berndtite (tin disulfide) [P-3m1, No. 164]
functional: DFT (LDA)
mean atomic volume: 21.7 Å3/atom

Ni [Fd-3m], at 4.5 GPa
functional: DFT-PBEsol
mean atomic volume: 10.7 Å3/atom
experiment: Ni (Fm-3m) at ambient pressure: volume 10.94 Å³/atom (diffraction)

tetragonal C3GeSi2 [I-4m2, No. 119]
functional: PET-OMat-S (machine-learned potential)
remark: without LO-TO splitting
highest-frequency Γ mode without LO–TO splitting: 821 cm⁻¹

rhombohedral CaHgLi4Sn2 [R-3m, No. 166]
functional: DFT-PBE
density of states N(E) averaged over approximately EF ± 0.2 eV: 0.359 states/eV per atom

BaNiFeF7 [C2]
functional: DFT-r2SCAN
magnetic moment per atom: 0.00 Bohr magnetons per atom

Cr4OS3Br4 [Pmm2]
functional: DFT-r2SCAN
maximum local spin moment: 3.084 μB

tetragonal Cu3Mg2O5 [I-4m2, No. 119]
functional: SCAN
magnetic moment per atom: 0.30 Bohr magnetons per atom

trigonal ordered In0.25Ga0.75N [P3m1, No. 156]
functional: DFT-HSE06
calculated min. direct gap: 1.889 eV
experiment: In0.25Ga0.75N (alloy, wurtzite, P63mc): band gap 2.71 eV (film, spectroscopic ellipsometry)

β-silicon carbide, +0.5% (001) biaxial strain
functional: PW91
mean atomic volume: 10.6 Å3/atom
experiment: unstrained SiC (F-43m): volume 10.35 Å³/atom (diffraction)

half-Heusler HfNiPb
functional: WC
calculated VBM–CBM gap: 0.26 eV

NaBr [F-43m]
functional: DFT-PBE
ε(0): 4.0
experiment: NaBr (Fm-3m): static permittivity 5.99 (bulk)

HfNbSe2Te2, sheet
functional: DFT-r2SCAN
remark: doubtful
E_vac − EF: 4.97 eV

Hf3S4Se2, atomically thin sheet, in-plane strain: -1.5%, biaxial
functional: WC
remark: doubtful
IP: 5.78 eV

rock-salt ZrN [Fm-3m]
functional: SCAN
remark: doubtful: it includes the strain energy of another functional's geometry
relative energy vs. the P63/mmc polymorph: -41.08 meV per atom

trigonal ordered Ga0.75Al0.25P [P3m1, No. 156], +2% axial strain in the [0001] direction
functional: DFT-PBEsol
mean atomic volume: 20.4 Å3/atom

orthorhombic Cr3LiO8 [Pnnm, No. 58]
functional: DFT-r2SCAN
remark: not the ground state
length of lattice vector a: 6.222 Å
lattice parameter b: 8.204 Å
cell length c: 5.447 Å
calculated density: 3.474 g/cm^3
⟨dNN⟩: 1.690 Å
d_min(Cr–first shell): 1.572 Å

rhombohedral CdCl2 (cadmium chloride) [R-3m, No. 166]
functional: PBE+D3
mean atomic volume: 25.4 Å3/atom
experiment: volume 24.94 Å³/atom (diffraction)

orthorhombic AuInO [Cmme, No. 67]
functional: MACE-MPA-0 (machine-learned potential)
mean atomic volume: 21.6 Å3/atom

orthorhombic CaCO3 (calcium carbonate) [Pnma, No. 62]
functional: HSE06@PBE
calculated min. direct gap: 7.025 eV

tetragonal Ba2IrO6Ta [P4/mmm, No. 123]
functional: optB88-vdW
mean atomic volume: 13.8 Å3/atom

monoclinic ordered Zr0.5Hf0.5H2 [C2/m, No. 12]
functional: MACE-MPA-0 (machine-learned potential)
remark: doubtful: it relaxed to a cell whose proportions differ from the given one's by over 8%
mean atomic volume: 9.0 Å3/atom

CoPt2Si6 [P-3m1]
functional: MACE-MPA-0 (machine-learned potential)
formation energy: -0.43 eV/atom

tetragonal ordered Cd0.5Zn0.5Te [P-4m2, No. 115], -1.6% axial strain in the [001] direction
functional: DFT-PBE
remark: doubtful
ε(0): 12.9

orthorhombic Be4HgSSe4 [Imm2, No. 44]
functional: DFT-PBEsol
Debye temperature (elastic): 350.9 K